DFT results

[PET-MAD-S 1.6+D3(BJ) (machine-learned potential)] GaTaO4 (C2/m), (001) surface, 6.4 Å film: E_surf = 0.7 J m⁻²
[DFT (PBEsol)] Sc3RhNi2Sn3, (10-10)-oriented slab, about 13 Å thick (on the ordered crystal's own axes), with Ti for the outermost Sc: electron work function = 4.3 eV
[WC] scheelite-type lutetium orthovanadate (I41/a, #88), point defect Sr_Lu, 1 in 4: calculated largest spacing between adjacent energy levels near the Fermi level = 2.601 eV, calculated highest occupied to lowest unoccupied eigenvalue gap = 0.000 eV; vs measured: undoped LuVO4 (I41/amd): band gap 3.79 eV (normal-incidence reflectance maximum)
[HSE06 hybrid DFT] HfZrCS (P63mc, #186), point defect I_S, 1 in 8 (remark: doubtful): DOS within ~0.4 eV of EF = 0.218 states/eV per atom
[HSE06 hybrid DFT] scheelite-type calcium molybdate, point defect Lu_Mo, 1 in 8: calculated largest spacing between adjacent energy levels near the Fermi level = 2.374 eV, calculated highest occupied to lowest unoccupied eigenvalue gap = 0.986 eV, net spin magnetization integrated over the cell = 3 Bohr magnetons, largest atomic spin magnetic moment = 0.596 Bohr magnetons; vs measured: undoped CaMoO4 (tetragonal scheelite, I41/a): band gap 4.5 eV (single crystal, optical absorption)
[HISS] Hf2CoNiSi2 (R3m), neutral Co vacancy, 24-atom cell: DOS within ~0.4 eV of EF = 0.120 states/eV per atom, spin polarisation in the vicinity of the Fermi level = -32.94 %, net spin magnetization integrated over the cell = 2.868 Bohr magnetons, largest atomic spin magnetic moment = 1.119 Bohr magnetons
[HSE06 hybrid DFT] Ta3AsP2 (P-6m2): DOS within ~0.4 eV of EF = 0.122 states/eV per atom
[PET-OMat-S (machine-learned potential)] (11-20)-oriented Mg4RhPd2Au surface (R-3m, #166), 11.1 Å film: E_surf = 1.0 J m⁻²
[r2SCAN meta-GGA] CdPd3O4 (Pm-3n), neutral Cd vacancy, 32-atom cell: average displacement of first-nearest-neighbor atoms away from the defect site = 0.137 angstrom, largest displacement of a host atom = 0.137 angstrom
[r2SCAN meta-GGA] HgMg2Zn2SeTe4 (Cm, #8) (remark: doubtful: it includes the strain energy of another functional's geometry): formation energy per atom = -0.7 eV per atom
[PET-OMat-S (machine-learned potential)] InGa6AlN8 (P-4m2, #115), point defect V_Ga^0 (site 2 of 2), 32-atom cell, from the pure elements: energy of formation = 7.0 eV
[PET-OMat-S (machine-learned potential)] HgMoNi2 (P4/mmm, #123): volume = 14 Å³ per atom
[DFT-LDA] orthorhombic yttrium indium oxide: calculated largest spacing between adjacent energy levels near the Fermi level = 2.676 eV, calculated highest occupied to lowest unoccupied eigenvalue gap = 2.676 eV; vs measured: YInO3 (P63cm): band gap 3.8 eV (powder, diffuse reflectance edge)
[r2SCAN+rVV10] (110)-oriented MoRh2Zn surface (P4/mmm, #123), 7.9 Å film: DOS within ~0.2 eV of EF = 0.718 states/eV per atom
[HISS] (100)-oriented CuAsSe2 surface (Pna21, #33), 11.4 Å film (remark: doubtful: the cell's symmetry or starting geometry may have kept it from a lower structure): calculated bandgap energy = 0.8 eV
[DFT (PBEsol)] K2RuO2F4 (C2/m, #12), point defect N_O, 1 in 8 (remark: doubtful: differences from other cells or methods may come from unequal k-meshes, smearings or other settings): largest atomic spin magnetic moment = 0.386 Bohr magnetons
[DD-RSH-CAM] Rb3MnH5 (I4/mcm), neutral H vacancy (1-fold site), 36-atom cell (remark: not the ground state): largest atomic spin magnetic moment = 4.603 Bohr magnetons
[DFT (PBEsol)] (100)-oriented YGeS surface (I4/mmm, #139), 5.6 Å film: electron work function = 4.1 eV
[r2SCAN meta-GGA] MgIrZn (C2/m, #12), point defect Zn_Mg^0, 36-atom cell: DOS within ~0.4 eV of EF = 0.516 states/eV per atom
[r2SCAN+D3(BJ)] Bi3Sb5O4S8 (Imm2, #44) (remark: doubtful: the gap is so narrow that the bands may be inverted): direction-averaged hole mass mh (harmonic mean) = 0.090 m₀
[rev-vdW-DF2] SnPt4Se10 (P-3m1, #164), point defect Ga_Sn, 1 in 4: DOS within ~0.4 eV of EF = 0.195 states/eV per atom
[DFT-LDA] monoclinic gallium telluride: conduction-band effective mass = 0.15 m₀
[HSE06 hybrid DFT] (110)-oriented MoIr surface (P4/mmm, #123), 9.7 Å film: calculated bandgap energy = 0.0 eV; vs measured: bulk MoIr (Pmma): band gap 0 eV (a metal, no gap)
[HSE06 hybrid DFT] Cs3SbTe3 (R3m), Ge substituting for Sb, 1 in 4: calculated largest spacing between adjacent energy levels near the Fermi level = 1.098 eV, calculated highest occupied to lowest unoccupied eigenvalue gap = 1.098 eV, net spin magnetization integrated over the cell = 1 Bohr magnetons, largest atomic spin magnetic moment = 0.191 Bohr magnetons
[TPSSh] Zn4SnGeO8 (C2/m), neutral Sn-on-Zn antisite (6-fold site), 28-atom cell: calculated highest occupied to lowest unoccupied eigenvalue gap = 0.969 eV
[r2SCAN meta-GGA] (010)-oriented CuIn3 surface (P21/m, #11), 7.9 Å film: E_surf = 0.6 J m⁻²
[PBEsol+D3(BJ)] tugtupite (Na4BeAlSi4O12Cl), point defect Cd_Na, 1 in 8: calculated largest spacing between adjacent energy levels near the Fermi level = 2.754 eV, calculated highest occupied to lowest unoccupied eigenvalue gap = 0.333 eV
[r2SCAN+D3(BJ)-ATM] (100)-oriented BaCuGa3 surface (I4mm, #107), 8.8 Å film: electron work function = 3.4 eV
[vdW-DF-C09] Mg3ZnO4 (C2/c), neutral Zn-on-Mg antisite (site 2 of 2), 32-atom cell, from the pure elements (remark: doubtful: it includes the strain energy of another functional's geometry): energy of formation = 2.6 eV
[r2SCAN meta-GGA] Ni3P, (001) film, about 10 Å thick, with Co for the outermost Ni: net spin moment = 0.2 Bohr magnetons per atom
[r2SCAN meta-GGA] In2Ga3Al2Sb7 (Imm2, #44): unit-cell parameter a = 4.435 angstrom, unit-cell edge length b = 4.438 angstrom, c-axis length = 43.77 angstrom
[PBEsol+D3(BJ)] (001)-oriented KTlCl4 surface (I41/a, #88), 7.5 Å film (remark: doubtful: it includes the strain energy of another functional's geometry): E_surf = 0.3 J m⁻²